## BeO (No. 136), ε_biax = -1% in the (110) plane
PET-OMat-S (machine-learned potential) results
mean atomic volume: 7.2 Å3/atom
experimental value: unstrained BeO (P42/mnm): volume 6.97 Å³/atom (diffraction)

## Mo2Ge (No. 139)
BEEF-vdW results
formation energy per atom: 0.01 eV atom⁻¹

## AlScBa (No. 139)
PET-OMAD-S (machine-learned potential) results
single-crystal elastic constant C44: 10.53 GPa
ν_VRH: 0.275
longitudinal wave velocity of the polycrystalline aggregate: 3.750 km s⁻¹
transverse elastic wave velocity in the polycrystal: 2.090 km s⁻¹
Debye temperature (elastic): 219.9 K

## CsCl-type InRh (No. 221), ε_biax = -3% in the (001) plane
PBEsol+DMFT results
maximum dynamically screened moment of a d shell in the paramagnetic state: 0.033 μ_B
largest instantaneous d-shell magnetic moment: 1.137 μ_B
m*/m_band: 1.106